Computed values

DFT-PBEsol predicts that orthorhombic La4O4TeS (Cmmm, No. 65) has a shear modulus (Hill average) of 29.77 GPa, a Young's modulus (Hill average) of 78.91 GPa, a Poisson's ratio (Hill average) of 0.325, a longitudinal speed of sound in a polycrystal of 4.264 km/s and a transverse speed of sound in a polycrystal of 2.170 km/s.
DFT-PBEsol predicts that tetragonal LiCu2SbS4 (I-42m, No. 121) has a shear modulus (Hill average) of 21.88 GPa, a Young's modulus (Hill average) of 58.37 GPa, an elastic constant C11 of 73.13 GPa, an elastic constant C12 of 48.58 GPa, an elastic constant C13 of 50.49 GPa and an elastic constant C33 of 83.32 GPa.
DFT-PBEsol gives Cs2SiCl4Br2 (I4/mmm) a shear modulus (Hill average) of 6.14 GPa, a Young's modulus (Hill average) of 15.54 GPa, an elastic constant C11 of 22.33 GPa, an elastic constant C12 of 5.58 GPa and an elastic constant C13 of 7.47 GPa.
DFT-PBEsol gives rhombohedral Hg3S2Se (R3m, No. 160) a shear modulus (Hill average) of 14.97 GPa, a Young's modulus (Hill average) of 41.27 GPa, an elastic constant C11 of 77.99 GPa, an elastic constant C12 of 49.54 GPa, an elastic constant C13 of 41.08 GPa and an elastic constant C33 of 89.40 GPa.
MACE-MPA-0 (machine-learned potential) gives Cs3AgBr2 (I4/mmm) a shear modulus (Hill average) of 3.33 GPa, a Young's modulus (Hill average) of 8.53 GPa, an elastic constant C11 of 10.55 GPa, an elastic constant C12 of 5.39 GPa, an elastic constant C13 of 2.31 GPa and an elastic constant C33 of 16.97 GPa.
Stillinger-Weber (force field) gives trigonal Cd2HgSe2Te (P3m1, No. 156) a shear modulus (Hill average) of 22.73 GPa, a Young's modulus (Hill average) of 58.91 GPa, an elastic constant C11 of 78.63 GPa, an elastic constant C12 of 31.67 GPa, an elastic constant C13 of 31.31 GPa and an elastic constant C33 of 87.27 GPa.
SevenNet-0 (machine-learned potential) gives CaLa2InS (P4/mmm) a shear modulus (Hill average) of 18.75 GPa, a Young's modulus (Hill average) of 50.55 GPa, an elastic constant C11 of 118.8 GPa, an elastic constant C12 of 26.69 GPa, an elastic constant C13 of 27.56 GPa and an elastic constant C33 of 99.32 GPa.
SevenNet-l3i5 (machine-learned potential) gives hexagonal Rh2Cu3Al3 (P-62m, No. 189) a shear modulus (Hill average) of 37.17 GPa, a Young's modulus (Hill average) of 102.1 GPa, an elastic constant C11 of 165.9 GPa, an elastic constant C12 of 119.0 GPa, an elastic constant C13 of 106.7 GPa and an elastic constant C33 of 218.1 GPa.
PET-MAD-S 1.6 (machine-learned potential) predicts that Sc3Zn2Ge (P-3m1) has a shear modulus (Hill average) of 36.97 GPa, a Young's modulus (Hill average) of 95.58 GPa, an elastic constant C11 of 143.8 GPa, an elastic constant C12 of 55.74 GPa, an elastic constant C13 of 42.09 GPa and an elastic constant C33 of 127.3 GPa.
PET-MAD-S 1.6 (machine-learned potential) predicts that tetragonal W2Nb2Si7Ge (I4mm, No. 107) has a shear modulus (Hill average) of 158.2 GPa, a Young's modulus (Hill average) of 365.2 GPa, an elastic constant C11 of 379.2 GPa, an elastic constant C12 of 38.83 GPa, an elastic constant C13 of 79.91 GPa and an elastic constant C33 of 436.9 GPa.
PET-OMAD-S (machine-learned potential) gives rhombohedral Sc3InYN5 (R3m, No. 160) a shear modulus (Hill average) of 122.8 GPa, a Young's modulus (Hill average) of 301.5 GPa, an elastic constant C11 of 364.7 GPa, an elastic constant C12 of 102.9 GPa, an elastic constant C13 of 90.48 GPa and an elastic constant C33 of 362.1 GPa.
EAM (force field) gives rhombohedral TiFeCo3Au (R3m, No. 160) a shear modulus (Hill average) of 65.77 GPa, a Young's modulus (Hill average) of 175.5 GPa, a highest zone-centre vibration of the computed cell of 413.5 cm⁻¹, an energy of mixing from TiCo4Au and TiFe4Au in the F-43m structure of -5.439 meV/atom, a Poisson's ratio (Hill average) of 0.334 and a longitudinal speed of sound in a polycrystal of 5.136 km/s.
SevenNet-0 (machine-learned potential) predicts that monoclinic CoZnSi (P2_1/m, No. 11) has a shear modulus (Hill average) of 36.22 GPa, a Young's modulus (Hill average) of 98.11 GPa, a Poisson's ratio (Hill average) of 0.354, a longitudinal speed of sound in a polycrystal of 5.084 km/s, a transverse speed of sound in a polycrystal of 2.415 km/s and an elastic Debye temperature of 339.0 K.
DFT-HSE06 predicts that K2BiF6 (P-3m1) has a shear modulus (Hill average) of 9.25 GPa, a Young's modulus (Hill average) of 24.43 GPa, an elastic constant C11 of 41.26 GPa, an elastic constant C12 of 17.98 GPa, an elastic constant C13 of 15.23 GPa and an elastic constant C33 of 29.04 GPa.
DFT-PBEsol gives cubic K2CaZnF6 (Fm-3m, No. 225) a shear modulus (Hill average) of 26.62 GPa, a Young's modulus (Hill average) of 70.22 GPa, an elastic constant C11 of 120.9 GPa, an elastic constant C12 of 36.53 GPa and an elastic constant C44 of 19.39 GPa.
PET-OMat-S (machine-learned potential) predicts that TiNiSi4 (R-3m) has a shear modulus (Hill average) of 64.20 GPa, a Young's modulus (Hill average) of 163.8 GPa, an elastic constant C11 of 188.0 GPa, an elastic constant C12 of 94.92 GPa, an elastic constant C13 of 72.79 GPa and an elastic constant C33 of 238.9 GPa.
DFT-PBEsol predicts that m-HfO2 (at 2 GPa) has a shear modulus (Hill average) of 106.0 GPa, a Young's modulus (Hill average) of 269.7 GPa, a Poisson's ratio (Hill average) of 0.272, a longitudinal speed of sound in a polycrystal of 5.696 km/s and a transverse speed of sound in a polycrystal of 3.187 km/s. In the lab, HfO2 (P21/c) at ambient pressure shows a shear modulus of 109.2 GPa (powder, sonic resonance at room temperature). In the lab, HfO2 (monoclinic, P21/c) at ambient pressure shows a Young's modulus of 240 GPa (298 K). In the lab, HfO2 (phase not stated) at ambient pressure shows a Poisson's ratio of 0.2.
GFN1-xTB (tight binding) predicts that ScGa6AlN8 (P-42m) has a shear modulus (Hill average) of 47.50 GPa, a Young's modulus (Hill average) of 123.4 GPa, an elastic constant C11 of 146.4 GPa, an elastic constant C12 of 78.93 GPa, an elastic constant C13 of 79.58 GPa and an elastic constant C33 of 150.7 GPa.
DFT-PBEsol predicts that rhombohedral Hg2Zn3SSe4 (R3m, No. 160) has a shear modulus (Hill average) of 21.06 GPa, a Young's modulus (Hill average) of 56.57 GPa, an elastic constant C11 of 91.17 GPa, an elastic constant C12 of 43.66 GPa, an elastic constant C13 of 41.05 GPa and an elastic constant C33 of 108.8 GPa.
PET-OMAD-S (machine-learned potential) gives cubic Ca2Ir (Fm-3m, No. 225) a shear modulus (Hill average) of 21.81 GPa, a Young's modulus (Hill average) of 57.41 GPa, an elastic constant C11 of 105.8 GPa, an elastic constant C12 of 25.17 GPa, an elastic constant C44 of 14.09 GPa and a Poisson's ratio (Hill average) of 0.316.
SevenNet-l3i5 (machine-learned potential) predicts that tetragonal CaRhAl5 (P4/mmm, No. 123) has a shear modulus (Hill average) of 36.37 GPa, a Young's modulus (Hill average) of 94.88 GPa, an elastic constant C11 of 140.4 GPa, an elastic constant C12 of 39.41 GPa, an elastic constant C13 of 62.24 GPa and an elastic constant C33 of 119.1 GPa.
DFT-PBEsol gives rhombohedral Mg2LaTaO6 (R-3, No. 148) a shear modulus (Hill average) of 78.64 GPa, a Young's modulus (Hill average) of 201.9 GPa, an elastic constant C11 of 272.4 GPa, an elastic constant C12 of 112.5 GPa and an elastic constant C13 of 92.19 GPa.
PET-MAD-S 1.6 (machine-learned potential) predicts that tetragonal BaGa2SiN4 (I-42m, No. 121) has a shear modulus (Hill average) of 67.37 GPa, a Young's modulus (Hill average) of 175.1 GPa, an elastic constant C11 of 239.3 GPa, an elastic constant C12 of 115.2 GPa, an elastic constant C13 of 117.8 GPa and an elastic constant C33 of 159.2 GPa.
MACE-MPA-0 (machine-learned potential) predicts that monoclinic Cd2HgZnS3Se (Pm, No. 6) has a shear modulus (Hill average) of 16.20 GPa, a Young's modulus (Hill average) of 43.79 GPa, a highest zone-centre vibration of the computed cell of 271.4 cm⁻¹, an energy of mixing from Cd3ZnS3Se and Hg3ZnS3Se in the Pm structure of 2.233 meV/atom, a Poisson's ratio (Hill average) of 0.351 and a longitudinal speed of sound in a polycrystal of 3.627 km/s.
SG4 gives K2InGaH4 (Amm2) a shear modulus (Hill average) of 10.67 GPa, a Young's modulus (Hill average) of 26.63 GPa, a highest zone-centre vibration of the computed cell of 1580 cm⁻¹, an energy of mixing from KGaH2 and KInH2 in the Cmcm structure of 4.299 meV/atom, a Poisson's ratio (Hill average) of 0.248 and a longitudinal speed of sound in a polycrystal of 3.345 km/s.
HISS predicts that CsKPdICl3 (Pm) has a shear modulus (Hill average) of 5.77 GPa, a Young's modulus (Hill average) of 14.69 GPa, a highest zone-centre vibration of the computed cell of 328.5 cm⁻¹, an energy of mixing from CsKPdCl4 and CsKPdI4 in the Pmmm structure of 5.647 meV/atom, a Poisson's ratio (Hill average) of 0.273 and a longitudinal speed of sound in a polycrystal of 2.351 km/s.
PET-OMAD-S (machine-learned potential) gives cubic Mg3PCl3 (Pm-3m, No. 221) a shear modulus (Hill average) of 40.06 GPa, a Young's modulus (Hill average) of 95.79 GPa, an elastic constant C11 of 112.0 GPa, an elastic constant C12 of 22.70 GPa, an elastic constant C44 of 37.27 GPa and a Poisson's ratio (Hill average) of 0.196.
PET-MAD-S 1.6 (machine-learned potential) gives tetragonal RuCuGa2 (P4/mmm, No. 123) a shear modulus (Hill average) of 48.35 GPa, a Young's modulus (Hill average) of 131.3 GPa, an elastic constant C11 of 264.4 GPa, an elastic constant C12 of 80.57 GPa, an elastic constant C13 of 118.0 GPa and an elastic constant C33 of 227.8 GPa.
PET-MAD-S 1.6 (machine-learned potential) predicts that orthorhombic WRuIr2 (Cmcm, No. 63) has a shear modulus (Hill average) of 172.0 GPa, a Young's modulus (Hill average) of 428.7 GPa, a Poisson's ratio (Hill average) of 0.246, a longitudinal speed of sound in a polycrystal of 5.129 km/s, a transverse speed of sound in a polycrystal of 2.977 km/s and an elastic Debye temperature of 405.0 K.
PET-MAD-S 1.6 (machine-learned potential) predicts that tetragonal MgZr2Ga (P4/mmm, No. 123) has a shear modulus (Hill average) of 44.08 GPa, a Young's modulus (Hill average) of 112.2 GPa, an elastic constant C11 of 121.0 GPa, an elastic constant C12 of 62.57 GPa, an elastic constant C13 of 60.41 GPa and an elastic constant C33 of 130.4 GPa.
PET-OMat-S (machine-learned potential) predicts that InGaAl4N2As4 (Cm) has a shear modulus (Hill average) of 36.24 GPa, a Young's modulus (Hill average) of 93.69 GPa, a highest zone-centre vibration of the computed cell of 666.0 cm⁻¹, an energy of mixing from InAl2NAs2 and GaAl2NAs2 in the P3m1 structure of -4.547 meV/atom, a Poisson's ratio (Hill average) of 0.293 and a Vickers hardness (empirical estimate) of 5.472 GPa.
PET-OMat-S (machine-learned potential) gives orthorhombic Cu2CdSiS2Te2 (Fmm2, No. 42) a shear modulus (Hill average) of 22.24 GPa, a Young's modulus (Hill average) of 58.83 GPa, a Poisson's ratio (Hill average) of 0.323, a longitudinal speed of sound in a polycrystal of 4.077 km/s, a transverse speed of sound in a polycrystal of 2.087 km/s and an elastic Debye temperature of 241.8 K.